{"formula": "Na2H6GeO6", "sg": "R-3", "xc": "DFT-PBEsol", "mass per unit volume [g cm⁻³]": 2.954, "mean nearest-neighbour distance [Å]": 1.250, "lattice constant a [Å]": 6.016, "lattice constant c [Å]": 11.87, "mean bond length between the Na site and its 18 nearest neighbours [Å]": 2.741}
{"formula": "triclinic Zn4Hg4Se7S", "sg": "#1", "xc": "DFT-HSE06", "ΔE_f [eV atom⁻¹]": -0.59}
{"formula": "TlTaF6", "sg": "R-3m", "xc": "DFT (LDA)", "atomic volume [Å^3/atom]": 14.9}
{"formula": "CoRh3As4", "sg": "Pm", "xc": "optB88-vdW", "atomic volume [Å^3/atom]": 15.8}
{"formula": "NaBO2", "sg": "Cmc21", "xc": "DD-RSH-CAM", "calculated E_g (direct) [eV]": 9.410}
{"formula": "monoclinic Au2SrBa3O4Br2", "sg": "#8", "xc": "SevenNet-l3i5 (machine-learned potential)", "G_VRH [GPa]": 12.26, "modulus of elasticity (Hill average) [GPa]": 33.41, "ν_H": 0.362, "longitudinal wave velocity of the polycrystalline aggregate [km s⁻¹]": 3.139, "transverse elastic wave velocity in the polycrystal [km s⁻¹]": 1.460, "elastic-constant Debye temperature T_D [K]": 163.4}
{"formula": "tetragonal SnMg2GeAs4", "sg": "#82", "xc": "PET-OMAD-S (machine-learned potential)", "G_VRH [GPa]": 21.22, "modulus of elasticity (Hill average) [GPa]": 56.00, "highest Γ-point phonon frequency of the simulation cell [cm^-1]": 287.2, "energy of mixing ΔE_mix (reference states: MgGeAs2 and MgSnAs2, both in space group I-42d) [meV atom⁻¹]": 2.746, "ν_H": 0.320, "longitudinal wave velocity of the polycrystalline aggregate [km s⁻¹]": 4.317}
{"formula": "tetragonal SnLi2MgSe4", "sg": "#82", "xc": "PBEsol+D3(BJ)", "ΔE_f [eV atom⁻¹]": -0.90}
{"formula": "rhombohedral Al3ScInN5", "sg": "#160", "xc": "DFT-PBEsol", "remark": "without LO-TO splitting", "highest Γ-point phonon frequency [cm^-1]": 805}
{"formula": "tetragonal AlGa2As3", "sg": "#119", "xc": "PBEsol+D3(BJ)", "atomic volume [Å^3/atom]": 22.4}
{"formula": "LaRh2Si2P", "sg": "I4/mmm", "xc": "r²SCAN+SOC", "atomic volume [Å^3/atom]": 19.2}
{"formula": "tetragonal In2AsN", "sg": "#123", "xc": "DFT-HSE06", "remark": "doubtful: the cell and its end members may not have kept one structure", "energy of mixing ΔE_mix (reference states: InN and InAs, both in space group Fm-3m) [meV atom⁻¹]": 499.0}
{"formula": "orthorhombic SiS2", "xc": "r²SCAN+D4", "atomic volume [Å^3/atom]": 24.5, "experimental value": "volume 24.96 Å³/atom (diffraction)"}
{"formula": "rhombohedral InBi3S6", "sg": "#160", "case": "+3% biaxial strain in the (0001) plane", "xc": "rVV10", "atomic volume [Å^3/atom]": 26.5}
{"formula": "HgMoO4", "sg": "C2/c", "xc": "DFT-PBEsol", "remark": "without LO-TO splitting", "highest Γ-point phonon frequency [cm^-1]": 911}
{"formula": "orthorhombic CuPt2Ni", "sg": "#47", "xc": "DFT-HSE06", "ΔE_f [eV atom⁻¹]": -0.28}